DFT results

crystal  symmetry  system  method  cell volume per atom [Å³/atom]  expt.
AlGa2ScO6  Cm  P = 3 GPa  GGA-PBE  10.4  -
VCaO2Se  Amm2  -  GGA-PBE  15.9  -
Al3Ga3AsSb5  P3m1  -  PET-OMAD-S (machine-learned potential)  27.9  -
h-BN  P63/mmc  -3% biaxial strain in the (0001) plane  LDA  8.0  unstrained BN (P63/mmc): volume = 9.04 Å³/atom (diffraction)
ordered ZnS0.5Se0.5  P-4m2  -1.6% biaxial strain parallel to (001)  Stillinger-Weber (force field)  21.2  -
sphalerite-type CuF  -  -  PET-OMat-S (machine-learned potential)  14.3  -
AlSc3B2N6  Cm  -  PET-OMAD-S (machine-learned potential)  12.3  -
Co7Mn  P4/mmm  -  MEAM (force field)  11.1  -